Ba₈Sc₃HfTa₄O₂₄ [Pm3̄m] | r2SCAN | bulk modulus 168 GPa
zinc orthostannate [P4₁22] | r2SCAN | electronic permittivity by r2SCAN 4.09; vs measured: Zn2SnO4 (Fd-3m): electronic permittivity 4.06 (film, optical reflectance)
Nd₅NSe₄(101̄) [C2/m] | r2SCAN | work function 2.50 eV
TiTe4 [P4/mcc] | r2SCAN+rVV10 | bulk modulus 34 GPa
Tb3Pd3Ga8 [Immm] | r2SCAN | volume 18.0 Å³ per atom
RbSr3Cu11CoO16 [C2/m], (110) surface | r2SCAN (remark: may be polar) | surface energy 0.71 J/m²
K₈HC₁₃O(OH)₇ [P1̄] | HSE06 | theoretical least direct gap 0.66 eV
Ca₂PbSnSi₂O₁₀ [P2₁] | r2SCAN | density 4.83 g/cm³ | energy above competing phases 72 meV/atom | cohesive energy 5.48 eV/atom
BaHgTe₂ [I4/mcm] | r2SCAN+rVV10 | shear modulus 23 GPa | Young's modulus 57 GPa
magnesium tetraboride [Pnma] | r2SCAN's bands and phonons, by Fröhlich's formula | Fröhlich coupling α of the more strongly coupled carrier, with r2SCAN's phonons 0.7
La₃GeTe₂ [P3̄m1] | rev-vdW-DF2 | density 6.32 g/cm³ | energy above competing phases 35 meV/atom | states at Fermi level 0.33 per eV per atom
manganese tungstate [C2/m] | r2SCAN+U | volume 14.6 Å³ per atom; vs measured: MnWO4 (P2/c): volume 11.53 Å³/atom (diffraction)
BaBiO₂Cl [Cmcm] | HSE06 | theoretical least direct gap 4.36 eV | theoretical band gap with spin-orbit coupling 4.04 eV; vs measured: band gap 3.71 eV (powder, UV-vis diffuse reflectance)
ordered Mg₀.₂₅Hg₀.₇₅Te(001) [I4̄2m] | r2SCAN+rVV10 | surface energy 0.23 J/m²
Sr₂HfGeO₆ [I4/m] | HSE06 | formation energy -2.89 eV per atom
LaLu(BO₃)₂ [R3̄] | HSE06 | theoretical least direct gap 6.89 eV
KGe₃Si₂ [C2/m] | r2SCAN | volume 21.8 Å³ per atom
LaAuAl3 [I4mm], (110) surface | r2SCAN | work function 3.84 eV
CrVO3 [R-3] | r2SCAN+U | bulk modulus 229 GPa
SbTe2 [R-3m] | r2SCAN+D4 | bulk modulus 30 GPa
NaHf3TaC3S2 [R3m] | r2SCAN | shear modulus 104 GPa | Young's modulus 253 GPa
Sc₂ReSi₂ [Immm] | r2SCAN | volume 17.1 Å³ per atom
Cu₂Sc₂O₅(101) [Pna2₁] | r2SCAN+U+rVV10 (remark: may be polar) | surface energy 1.63 J/m²
Eu2MoO6 [C2/c] | the free ion's multiplets | free f ion's effective moment at 300 K 3.1 μB
hexagonal antiperovskite Ba3SbN [P63/mmc] | r2SCAN | formation energy -1.09 eV per atom
AgIn₅S₈ [F4̄3m] | r2SCAN | volume 23.0 Å³ per atom
Gd₁₂Ga₄O₂₃ [Pm] | r2SCAN (remark: the magnetic order is undecided) | largest atomic moment 6.87 μB | magnetisation 0.59 T | lead of parallel spins over the best other order -3 meV per magnetic atom
Mg₈TiHg₇ [Pmm2] | r2SCAN | bulk modulus 58 GPa
BaLaWReN₆ [R3] | r2SCAN | volume 13.6 Å³ per atom
ScPt4Zn3 [P4/mmm] | r2SCAN | bulk modulus 184 GPa
Li2GaRhTi2O8 [P212121] | r2SCAN+U | magnetic moment 0.00 μB per atom
La₃SbTe₃ [R3c] | PBEsol | density 7.07 g/cm³ | energy above competing phases -35 meV/atom